Calculated properties

According to PET-OMat-S (machine-learned potential), GaB2As3 (Imm2) (+0.5% biaxial strain in the (001) plane) has a lowest optical phonon at the zone centre (negative if imaginary) of 105.1 cm⁻¹. According to PW91, CuMnO2 (P4/mmm) has a net moment of 0.00 μB/atom. At the GFN1-xTB (tight binding) level, In5Ga2PAs6 (R3m) (-0.75% biaxial strain in the (0001) plane) shows an energy relative to the unstrained cell of 0.840 meV/atom and a mean in-plane stress, positive in tension of -0.694 GPa. According to HSE06@PBE, AlGaF6 (R-3) has a theoretical band gap of 8.09 eV. At the HSE06@PBE level, BaSe3 (P-42_1m) (+1.5% biaxial strain in the (001) plane) shows a theoretical smallest direct gap of 1.894 eV. In the lab, unstrained BaSe3 (P-421m) shows a smallest direct gap of 1.7 eV (powder, optical absorption edge). At the PBE+D3(BJ) level, CdZn3Te4 (Cm) (at 12 GPa) shows a mean electron mass of 0.24 m_e. According to PBEsol, CoPt2Al (R3m) has an energy of formation of -0.30 eV/atom. At the PET-OMat-S (machine-learned potential) level, alumotantite (AlTaO4) (+2% uniaxial strain along [010]) shows a volume of 10.4 Å³/atom. Experiment gives unstrained AlTaO4 (Pbcn) a volume of 10.06 Å³/atom (diffraction). According to r2SCAN, Rb2InCuCl6 (Fm-3m) (-2.4% biaxial strain in the (001) plane) has an energy relative to the unstrained cell of 4.658 meV/atom and a mean in-plane stress, positive in tension of -1.362 GPa. According to PBE, CoPdSi2 (P2_1/m) (+2.4% shear strain between [100] and [010]) has a mean distance to the nearest neighbour of 2.321 Å, a shortest distance from Pd to its first shell of neighbours of 2.438 Å and a longest distance from Pd to its first shell of neighbours of 2.900 Å. At the vdW-DF-cx level, rocksalt TiN (remark: without LO-TO splitting) shows a top optical phonon of 545 cm-1. At the PBE+D3(BJ) level, WSSe (P-3m1) (+2% biaxial strain in the (0001) plane) shows an energy relative to the unstrained cell of 11.46 meV/atom and a mean in-plane stress, positive in tension of 4.956 GPa.